Computed values

| Compound | Space group | System | Method | Remark | Theoretical band gap [eV] | measured |
|---|---|---|---|---|---|---|
| CrSc₃O₆ | R-3 | - | BEEF-vdW | - | 2.0 | - |
| InSb₂Se₄Br | C2/m | - | r²SCAN0 | - | 2.4 | band gap = 1.35 eV (UV-vis diffuse reflectance) |
| Cs₃Sb₂I₉ | P-3m1 | - | PBE0 | - | 2.6 | band gap = 2.05 eV (layered perovskite) |
| Ta₂NiO₆ | P4₂/mnm | structure optimized with r2SCAN+U | PBE0 | - | 5.2 | - |
| rock-salt EuTe | Fm-3m | structure relaxed with r2SCAN+rVV10 | HISS | - | 1.1 | band gap = 2.0 eV (4f-5d, optical spectroscopy) |
| AlLiO₂ | P4₁2₁2 | - | HSE06+D3 | - | 6.7 | - |
| scheelite WSrO₄ | - | - | r²SCAN0 | - | 7.3 | - |
| NaCl-type SrS | - | structure relaxed with r2SCAN+rVV10 | G₀W₀@r²SCAN | - | 4.5 | band gap = 4.1 eV |
| LuN | Fm-3m | - | B3LYP | - | 1.4 | band gap = 1.6 eV (rock-salt) |
| MoF₅ | C2/m | - | BEEF-vdW | - | 0.5 | - |
| RbPSe6 | Pca21 | on the r2SCAN+rVV10 structure | DD-RSH-CAM with spin-orbit coupling | - | 3.0 | - |
| yellow-phase CsSnI3 | Pnma | - | HSE06, corrected for spin-orbit coupling | - | 2.5 | - |
| rock-salt CrN | - | - | r2SCAN meta-GGA | - | 0.3 | - |
| SnBaS₂ | P2₁/c | - | r²SCAN+rVV10, corrected for spin-orbit coupling | - | 2.0 | band gap = 2.4 eV (monoclinic) |
| ZnNa₂Ge₂Se₆ | I4/mcm | structure relaxed with r2SCAN+rVV10 | an optimally tuned hybrid with spin-orbit coupling | - | 2.9 | ZnNa2Ge2Se6 (tetragonal): band gap = 2.36 eV |
| SnCdNa₂S₄ | C2 | structure relaxed with r2SCAN+rVV10 | LC-ωPBE | - | 7.9 | - |
| CsCl-type CsAu | Pm-3m | on the r2SCAN structure | B3LYP | - | 1.8 | optical gap = 2.6 eV (optical absorption) |
| cubic V₄GaSe₈ | - | geometry optimized with r2SCAN | HSE06 hybrid DFT | - | 0.4 | band gap = 0.17 eV (cubic lacunar spinel, single crystal, 300 K, infrared reflectivity) |
| α-Cd₃P₂ | - | geometry optimized with r2SCAN | HSE06 hybrid DFT | - | 0.7 | band gap = 0.5 eV |
| rock-salt LiCl | - | - | BLYP | - | 6.1 | band gap = 9.4 eV (rock salt, mostly low-temperature values) |
| orthorhombic PdS₂ | - | geometry optimized with r2SCAN | B3LYP | it relaxed far from the starting structure | 1.6 | band gap = 0.7 eV |
| PbO | P4/nmm | - | RPBE | it relaxed far from the starting structure | 1.9 | band gap = 1.94 eV (300 K, optical absorption) |
| α-Na₂B₄O₇ | P-1 | - | AM05 | - | 4.8 | - |
| demicheleite-(I) (BiSI) | - | structure relaxed with r2SCAN+rVV10 | B3LYP | it relaxed far from the starting structure | 2.8 | band gap = 1.51 eV (powder, diffuse reflectance) |